compound  space group  system  functional  cell volume per atom [Å^3/atom]  experiment
Mg2SnSiO6  R3  +2.25% biaxial strain in the (10-10) plane  rigid-ion Morse (force field)  11  -
VWSi4  C2/m, no. 12  +1% uniaxial strain parallel to [010]  SevenNet-0 (machine-learned potential)  13  -
GeSiC2  P-4m2  -  r2SCAN+rVV10  11  -
TaNbP2  Imm2  -  GGA-PBE  16  -
ordered In0.75Ga0.25P  Amm2, no. 38  chemically ordered, Amm2  GGA-PBEsol  24  -
MgCl2  P4_2/mnm, no. 136  (001) in-plane biaxial strain of +1%  GGA-PBE  23  unstrained MgCl2 (P-3m1): volume 22.68 Å³/atom (diffraction)
Ba2LiSbO4  P4/mmm, no. 123  -  SevenNet-0 (machine-learned potential)  20  -
ScAlO3  Cm  -3.6% uniaxial strain along [001]  GGA-PBEsol  11  unstrained ScAlO3 (Pnma): volume 9.30 Å³/atom (293 K, diffraction)
BaAu2  P6/mmm, no. 191  -  PET-MAD-S 1.6 (machine-learned potential)  28  volume 27.44 Å³/atom (diffraction)
Ru3Co  Pmm2, no. 25  -  BLYP  14  -
Ge3HfO8  P2/m  -  r²SCAN  10  -
Ti2NbCo8Cu  Pmm2, no. 25  -  GGA-PBEsol  12  -
ordered Hf0.25Zr0.5Ti0.25Se2  I-42m, no. 121  -  SevenNet-0+D3(BJ) (machine-learned potential)  23  -
ordered Ga0.75Al0.25As0.25P0.5Sb0.25  Pmm2, no. 25  -  PET-OMat-S (machine-learned potential)  24  -
Cu3SbSe4  I-42m, no. 121  (001) in-plane biaxial strain of +2%  GGA-PBE  25  unstrained Cu3SbSe4 (I-42m): volume 22.59 Å³/atom (diffraction)
WGeSiO6  P2  -2% biaxial strain in the (001) plane  GGA-PBE  16  -
ordered Mg0.5Cd0.5S  R-3m, no. 166  at a pressure of 8 GPa  r2SCAN+D3(BJ)  17  -
LaYSc2O6  I-42m, no. 121  -  MACE-MPA-0 (machine-learned potential)  13  -
TiGeSi  Fdd2, no. 43  +1.5% uniaxial strain parallel to [010]  MACE-MPA-0 (machine-learned potential)  15  -
Ba2RuTiO6  P4/mmm, no. 123  -  GGA-PBE  13  -
PbTaNb2O6  Amm2, no. 38  -  DFT-LDA  12  -
Eu2Pt3Si5  Ibam, no. 72  -  PBE+U  18  volume 17.51 Å³/atom (293 K, diffraction)
CuAlSSe  R3m, no. 160  -  r²SCAN  20  -
Ba3HfTi2O9  Pmm2  -  SevenNet-0 (machine-learned potential)  14  -